Ta5USi3 [C222, no. 21] by DFT (PBE) → ΔEf -0.5 eV atom⁻¹
Ga4Au4Ba [P4/nbm, no. 125] by r2SCAN meta-GGA → net magnetic moment μ 0.0 μB/atom
Sc2Er4O9 [C2/m, no. 12] by HSE06 hybrid DFT (remark: 4f levels left out) → theoretical VBM–CBM gap 5.4 eV
CsIO3 [R3m] by r2SCAN meta-GGA → cell volume per atom 21 Å3/atom [experimental value: volume = 20.37 Å³/atom (296 K, diffraction)]